DFT results

Zr3PdPt2Zn3In3 in Imm2, at 10 GPa
functional: vdW-DF2
V/N: 18 Å^3/atom

β-NbNO, +0.5% (010) biaxial strain
functional: GGA-PBEsol
V/N: 11 Å^3/atom
experiment: unstrained NbNO (P21/c): volume = 10.65 Å³/atom (diffraction)

ScTiNi₄ in #216
functional: MS1
V/N: 13 Å^3/atom

TiRh₂Ge in #139
functional: OFR2
V/N: 14 Å^3/atom

CrB-type YGe in #63, +1.6% (001) biaxial strain
functional: rSCAN
V/N: 23 Å^3/atom

LiBa₂NS in #123
functional: r²SCAN
V/N: 24 Å^3/atom

Ca₃MgO in #221
functional: r²SCAN
V/N: 24 Å^3/atom

MgZnO₂ in #186
functional: rigid-ion Morse (force field)
V/N: 12 Å^3/atom

germanium monoxide in #225
functional: LDA
V/N: 13 Å^3/atom

HgBe₄S₅ in #119
functional: r²SCAN
V/N: 16 Å^3/atom

ZrTiZn in #107
functional: GGA-PBEsol
V/N: 18 Å^3/atom

BaCaCu₂P₂ in #164
functional: PET-MAD-S 1.6 (machine-learned potential)
V/N: 21 Å^3/atom

HfGe₂N₄ in #122
functional: MS-PBEl
V/N: 12 Å^3/atom

K₂TaSCl₅ in #107
functional: GGA-PBEsol
V/N: 26 Å^3/atom

Hf₄CN₃ in #221
functional: SevenNet-l3i5 (machine-learned potential)
V/N: 12 Å^3/atom

GaAlNSb in #9
functional: LDA
V/N: 17 Å^3/atom

mercury telluride in #216
functional: r²SCAN
V/N: 36 Å^3/atom
experiment: volume = 33.50 Å³/atom (diffraction)

TaRuSi in #63
functional: r²SCAN
V/N: 15 Å^3/atom

magnesium boron nitride in #123, +1.2% uniaxial strain parallel to [001]
functional: MS0
V/N: 11 Å^3/atom
experiment: unstrained Mg3BN3 (P63/mmc): volume = 12.46 Å³/atom (diffraction)

HfTa₄Mo in #2
functional: GGA-PBEsol
V/N: 18 Å^3/atom

Na₃TaSe₃S in #8
functional: SevenNet-0 (machine-learned potential)
V/N: 32 Å^3/atom

In₄N₂PSb in #156, -1% (0001) biaxial strain
functional: r²SCAN
V/N: 22 Å^3/atom

LaGaSe2 in P21
functional: r²SCAN
V/N: 25 Å^3/atom

Nb₅Cr in #65, -3.6% (010) biaxial strain
functional: SevenNet-l3i5 (machine-learned potential)
V/N: 17 Å^3/atom

CdPO₂Cl in #11
functional: r²SCAN+D4
V/N: 16 Å^3/atom

HfIrCuAl in #44
functional: GGA-PBEsol
V/N: 15 Å^3/atom

Sc₆CoIr₃Sn₂ in #107
functional: GGA-PBEsol
V/N: 18 Å^3/atom

cadmium selenide in #136
functional: GGA-PBEsol
V/N: 30 Å^3/atom
experiment: CdSe (P63mc): volume = 28.05 Å³/atom (diffraction)

MgZnS₂ in #122
functional: r²SCAN+D3(BJ)
V/N: 21 Å^3/atom

CuAgGaBO₄ in #82
functional: r²SCAN
V/N: 10 Å^3/atom

BaAgO2 in P4/mmm
functional: LDA
V/N: 16 Å^3/atom

Rh₂Pd₃ in #139
functional: GGA-PBEsol
V/N: 14 Å^3/atom